At the PBEsol level, Al2GeSe in I-42d, No. 122 (ε_biax = +2% in the (001) plane) (remark: without LO-TO splitting) shows a highest Γ-point phonon frequency of 375 1/cm. At the HSE06 level, BaIrRhO6 in P312, No. 149 (uniaxial strain ε = +1% along [0001]) (remark: doubtful) shows a calculated band gap of 0.48 eV. According to WC, scandium monotelluride in P63/mmc, No. 194 (ε_biax = +1.6% in the (0001) plane) has a mean atomic volume of 24.9 Å³/atom. In experiments on unstrained ScTe (P63/mmc), the volume is 24.71 Å³/atom (293 K, diffraction). According to r2SCAN, RuCo3Ni2 in P3m1, No. 156 (remark: without LO-TO splitting) has a highest Γ-point phonon frequency of 299 1/cm. According to rVV10, 2H-molybdenum ditelluride in P63/mmc, No. 194 (+3% shear deformation between [1-100] and [0001]) has a lowest optical phonon frequency at Γ (imaginary shown as negative) of 21.00 1/cm. At the r2SCAN level, TaSbO5 in P4/nmm shows a calculated band gap of 2.96 eV. According to HSE12s, Li3Ga in Fm-3m, No. 225 has a calculated band gap of 0.00 eV. At the PET-OMat-S (machine-learned potential) level, Sc6RhP2 in P-62m, No. 189 shows a lowest optical phonon frequency at Γ (imaginary shown as negative) of 55.42 1/cm. According to LDA, GaBP2 in Cm, No. 8 has a hole effective mass mh* harmonically averaged over directions of 0.339 mₑ, a modulus of rigidity (Hill average) of 81.76 GPa, a VRH Young's modulus of 200.3 GPa, a maximum zone-centre phonon frequency ω_max of the modelled cell of 720.4 1/cm, an energy relative to the composition-weighted average of BP and GaP in their P63mc forms of 233.6 meV atom⁻¹ and an isotropic Poisson ratio (VRH) of 0.225. According to r2SCAN+D4, SrMgS2 in P4/mmm, No. 123 has a mean atomic volume of 23.1 Å³/atom. According to LDA, FeS in P4/nmm (+2% uniaxial strain along [100]) has a mean atomic volume of 15.2 Å³/atom. In experiments on unstrained FeS (P4/nmm), the volume is 17.03 Å³/atom (298 K, diffraction). According to HSE06, cesium hexafluorostannate in P-3m1, No. 164 has a calculated band gap of 8.00 eV. At the BEEF-vdW level, TiZn2Si in C2/m shows a mean atomic volume of 14.5 Å³/atom. According to HSE06, Ta2ZrCN2 in P3m1, No. 156 has a mean atomic volume of 11.2 Å³/atom. At the PBEsol level, SrMg5 in P6/mmm shows a mean density of states in a window of roughly ±0.2 eV centred on EF of 0.505 states/eV per atom, a free-carrier plasma energy averaged over all directions of 4.902 eV, a ħω_p,ab of 4.693 eV, a c-axis Drude plasma frequency of 5.294 eV, a mean ρ0 × λ over crystal directions of 14.54 10⁻¹⁶ Ω m² and a bulk resistivity × MFP, basal plane of 15.69 10⁻¹⁶ Ω m². At the SCAN level, L12 MnPt3 in Pm-3m, No. 221 (+2% (111) biaxial strain, out-of-plane dimension fixed) shows a calculated band gap of 0.00 eV. At the PBEsol level, AgCd2GaSe4 in I-42m, No. 121 shows a me* of 0.04 mₑ. According to r2SCAN+D4, rock-salt strontia (uniaxial strain ε = -1.6% along [111]) has an εs of 16.4. As measured, unstrained SrO (Fm-3m) has a static permittivity of 13.3 (273 K, dielectric measurement at 2 MHz). At the BLYP level, KLu2NbO6 in R3, No. 146 shows a mean atomic volume of 14.9 Å³/atom. At the HSE06 level, HgMgZnS2Se in Pm, No. 6 shows a mean atomic volume of 23.9 Å³/atom. At the LDA+SOC level, Fr2NaAlF6 in Fm-3m, No. 225 shows an isotropic Poisson ratio (VRH) of 0.358. At the MACE-MPA-0 (machine-learned potential) level, InGaNAs in R3m, No. 160 shows a mean atomic volume of 19.5 Å³/atom. At the LDA (VWN) level, InAsS4 in I-4 shows a calculated direct gap Eg,dir of 2.070 eV. According to r2SCAN, zinc metatitanate in Pnma, No. 62 has a lowest optical phonon frequency at Γ (imaginary shown as negative) of -102.2 1/cm, a direction-averaged optical dielectric constant of 6.440 and a static refractive index n(0) averaged over directions of 2.538.